DFT results

formula	symmetry	case	experiment	theory	remark	result
In2GeSiO7	Cm	-	-	DFT-PBE	-	elastic Debye temperature θD 445.2 K
Al2PAs	P3m1	-	-	DFT-PBEsol	-	bulk modulus B0 79 GPa
Nb2Sn2S3Se5	P3m1	-	-	WC	doubtful	electronic DOS in a window of about ±0.4 eV centered on the Fermi energy 0.526 states/eV per atom
Cu2InScO4	P-3m1	-	-	GW (G₀W₀@PBE)	-	calculated Eg 1.59 eV
Li2AuBi	F-43m	-	volume 18.38 Å³/atom (diffraction)	r²SCAN+SOC	-	V/N 19.1 Å^3/atom
LiPSe2	C2/m	-	-	r²SCAN+D3(BJ)	-	bulk modulus B0 24 GPa
Pt4GeSi3	R3m	-	-	MS2	-	electronic DOS in a window of about ±0.2 eV centered on the Fermi energy 0.237 states/eV per atom
MgCu2-type BaRh2	-	-	-	DFT (r2SCAN)	-	electronic DOS in a window of about ±0.2 eV centered on the Fermi energy 1.140 states/eV per atom; Voigt–Reuss–Hill shear modulus 31.42 GPa; Young's modulus (Voigt–Reuss–Hill average) 85.62 GPa; second-order elastic constant C11 141.3 GPa; second-order elastic constant C12 84.87 GPa; second-order elastic constant C44 33.77 GPa
Sr3NbTi2O9	P4/mmm	-4.5% biaxial strain in the (001) plane	-	DFT-PBE	-	V/N 11.9 Å^3/atom
MgZn5O6	P3m1	uniaxially strained by +2% along [1-100], zero transverse strain	-	rigid-ion Morse (force field)	-	elastic strain energy 2.941 meV per atom; uniaxial stress σ (positive in tension) 3.994 GPa
LaTiFe4Si4	C2/m	-1.5% uniaxial strain along [010]	-	PET-OMat-S (machine-learned potential)	-	elastic strain energy 1.511 meV per atom; uniaxial stress σ (positive in tension) -2.149 GPa
SrTi2HfO6	P4/mmm	-	-	DFT-PBE	-	formation energy from the elements -2.71 eV per atom
trigonal Te	P3_121	-1.5% isotropic strain within the (10-10) plane	-	PBE+D3(BJ)	-	softest optical mode frequency at q = 0 (negative if unstable) 80.67 1/cm
Ge4S6TeSe	Pm	-	-	PBE+D3(BJ)	-	formation energy from the elements -0.26 eV per atom
CdZnSSe	Pmm2	ε_[001] = -1.6%, uniaxial	-	Stillinger-Weber (force field)	-	elastic strain energy 1.438 meV per atom; uniaxial stress σ (positive in tension) -1.202 GPa
rock-salt TiN	-	ε_[001] = +3%, uniaxial	-	MEAM (force field)	-	softest optical mode frequency at q = 0 (negative if unstable) 374.6 1/cm
CaIrO2S	P4/mmm	-	-	DFT-PBE	-	crystal density 6.308 g/cm³; mean nearest-neighbour distance 2.233 angstrom; a 3.889 angstrom; c 5.158 angstrom; average of the 4 shortest interatomic distances from the Ir site 1.945 angstrom
BePbAs2	R3m	-	-	DFT-PBEsol	-	crystal density 6.571 g/cm³; mean nearest-neighbour distance 2.396 angstrom; a 4.002 angstrom; c 20.00 angstrom; average of the 4 shortest interatomic distances from the Pb site 2.688 angstrom
PtAu	R-3m	-1.6% isotropic strain within the (0001) plane	-	PET-OMAD-S (machine-learned potential)	-	V/N 15.7 Å^3/atom
MgGeN2	P3m1	-	-	DFT-PBEsol	without LO-TO splitting	ω_max(Γ) 817 1/cm
rock-salt ScS	Fm-3m	+2% biaxial (001) strain at constant perpendicular cell length	-	WC	without LO-TO splitting	ω_max(Γ) 323 1/cm
Ag3In	P-3m1	+2.4% biaxial (0001) strain at constant perpendicular cell length	-	DFT (LDA)	-	electronic DOS in a window of about ±0.2 eV centered on the Fermi energy 0.288 states/eV per atom; elastic strain energy 15.04 meV per atom; mean in-plane stress σ∥ (positive = tensile) 5.133 GPa
HfSSe	-	sheet	-	HSE03	-	EA 5.65 eV
InAlPAs	Pmm2	ε_[100] = +2%, uniaxial	-	DFT-PBE	-	conduction-band effective mass 0.11 mₑ